Simulation summary

PBE0 gives zinc-blende InSb [F-43m] (remark: without LO-TO splitting) a top zone-centre optical mode of 179 cm^-1. As measured, InSb (F-43m) has a highest zone-centre phonon of 184.8 cm⁻¹.

B3LYP predicts that intermetallic HoAu3 [Pmmn, orthorhombic] has a lattice parameter a of 5.109 Å, a lattice parameter b of 6.357 Å and a c-axis length of 5.133 Å. In the lab, it shows a = 4.966, b = 6.06, c = 5.086 Å (diffraction, on the paper's own axes).

r²SCAN, Reuss's bound at 300 K predicts that body-centered orthorhombic BeH2 has an incompressibility of 21 GPa.

PBEsol predicts that MgO [Fm-3m] has a computed minimum direct band gap of 4.62 eV. When MgO (Fm-3m) is measured, the band gap is 7.8 eV.

r²SCAN+D4 gives WTe2 [Pmn21] a lattice parameter a of 3.503 Å, a lattice parameter b of 6.284 Å and a c-axis length of 14.476 Å. Experiment gives WTe2 (Pmn21) a = 3.477, b = 6.249, c = 14.018 Å (single crystal, 113 K, single-crystal X-ray diffraction, on the paper's own axes).

r²SCAN+D3 predicts that mercury indium telluride (HgIn2Te4) [I-42m, tetragonal] has a single-crystal elastic constant C33 of 39.8 GPa, a single-crystal elastic constant C44 of 19.2 GPa and a single-crystal elastic constant C66 of 26.1 GPa. In experiments on it, the C33 is 44.7 GPa (defect stannite, single crystal, ultrasonic pulse superposition), the C44 is 21.4 GPa (defect stannite, single crystal, ultrasonic pulse superposition) and the C66 is 24.1 GPa (defect stannite, single crystal, 77 K, ultrasonic).

PBE predicts that langasite-type Ca3Ga3TaSi2O14 has an E_f of -2.64 eV per atom.

r²SCAN0 predicts that colquiriite LiCaAlF6 has a lattice parameter a of 4.956 Å and a c-axis length of 9.633 Å. When it is measured, a = 5.008, c = 9.643 Å.